Calculated properties

InLa2Ge (P4/mmm); PET-MAD-S 1.6 (machine-learned potential) (remark: without LO-TO splitting); maximum zone-center phonon frequency (no LO-TO splitting) 137 cm-1
Nb3Pd2 (I4/mmm), -3% biaxial strain in the (001) plane; PET-OMat-S (machine-learned potential) (remark: without LO-TO splitting); maximum zone-center phonon frequency (no LO-TO splitting) 220 cm-1
TaNaOCl4 (C2), (100) plane strained biaxially by -2.4%, remaining dimensions unchanged; MACE-MPA-0+D3(BJ) (machine-learned potential) (remark: without LO-TO splitting); maximum zone-center phonon frequency (no LO-TO splitting) 646 cm-1
AgCuTl2S4 (I-42m); PET-MAD-S 1.6 (machine-learned potential) (remark: without LO-TO splitting); maximum zone-center phonon frequency (no LO-TO splitting) 290 cm-1
Pb3CdSe2Te2 (R3m); PET-MAD-S 1.6 (machine-learned potential) (remark: without LO-TO splitting); maximum zone-center phonon frequency (no LO-TO splitting) 147 cm-1
Sc2CS (R3m), (0001) plane strained biaxially by +2%, remaining dimensions unchanged; r2SCAN meta-GGA (remark: without LO-TO splitting); maximum zone-center phonon frequency (no LO-TO splitting) 524 cm-1
TiZrHfSe6 (P3m1), at the lattice parameters of HfZrTiS6; rVV10 (remark: without LO-TO splitting); maximum zone-center phonon frequency (no LO-TO splitting) 292 cm-1
double perovskite TaLuBa2O6; HSE06 hybrid DFT (remark: doubtful: the cell's symmetry or starting geometry may have kept it from a lower structure; without LO-TO splitting); maximum zone-center phonon frequency (no LO-TO splitting) 837 cm-1
Li2TeIBr5 (Cm), +1% strain applied along the [100] axis; PET-OMat-S+D3(BJ) (machine-learned potential) (remark: without LO-TO splitting); maximum zone-center phonon frequency (no LO-TO splitting) 275 cm-1
Zn3PbTeSSe2 (Cm); r2SCAN meta-GGA (remark: without LO-TO splitting); maximum zone-center phonon frequency (no LO-TO splitting) 274 cm-1
Ru2VZr (P4/mmm); HSE06 hybrid DFT (remark: without LO-TO splitting); maximum zone-center phonon frequency (no LO-TO splitting) 326 cm-1
Li3AsSe3S (Cm); DFT (PBEsol) (remark: without LO-TO splitting); maximum zone-center phonon frequency (no LO-TO splitting) 426 cm-1
Ir2CaSiGe (I4mm), (100)-plane biaxial strain: +1%; PET-OMat-S (machine-learned potential) (remark: without LO-TO splitting); maximum zone-center phonon frequency (no LO-TO splitting) 378 cm-1
ordered Ta2CSi0.5Ge0.5 (P-6m2); HSE06 hybrid DFT (remark: without LO-TO splitting); maximum zone-center phonon frequency (no LO-TO splitting) 660 cm-1
AlGaNiRu (Pmmm); DFT (PBEsol) (remark: without LO-TO splitting); maximum zone-center phonon frequency (no LO-TO splitting) 374 cm-1
ordered Ga0.6Al0.4As0.2Sb0.8 (Imm2), -1.5% strain applied along the [010] axis; HSE06 hybrid DFT (remark: without LO-TO splitting); maximum zone-center phonon frequency (no LO-TO splitting) 354 cm-1
PbSnSSe (R3m), at 2 GPa; DFT (PBEsol) (remark: without LO-TO splitting); maximum zone-center phonon frequency (no LO-TO splitting) 233 cm-1
defect chalcopyrite Al2CdTe4; r2SCAN meta-GGA (remark: without LO-TO splitting); maximum zone-center phonon frequency (no LO-TO splitting) 325 cm-1
AlYI4 (C2/m); r2SCAN+rVV10 (remark: without LO-TO splitting); maximum zone-center phonon frequency (no LO-TO splitting) 196 cm-1
LaCuO2 (Pmma); DFT (PBEsol) (remark: without LO-TO splitting); maximum zone-center phonon frequency (no LO-TO splitting) 625 cm-1; vs measured: LaCuO2 (3-layer polytype, R-3m): highest zone-centre phonon 652 cm⁻¹ (powder, Raman)
GaBP2 (P-4m2); DFT (PBEsol) (remark: without LO-TO splitting); maximum zone-center phonon frequency (no LO-TO splitting) 676 cm-1
Cd4Sr (I4/mmm), at the lattice parameters of SrIn4; r2SCAN meta-GGA (remark: without LO-TO splitting); maximum zone-center phonon frequency (no LO-TO splitting) 124 cm-1
ZnAg2I4 (I-4); DFT-LDA (remark: without LO-TO splitting); maximum zone-center phonon frequency (no LO-TO splitting) 191 cm-1
TaNSe (C2/m); r2SCAN meta-GGA (remark: without LO-TO splitting); maximum zone-center phonon frequency (no LO-TO splitting) 850 cm-1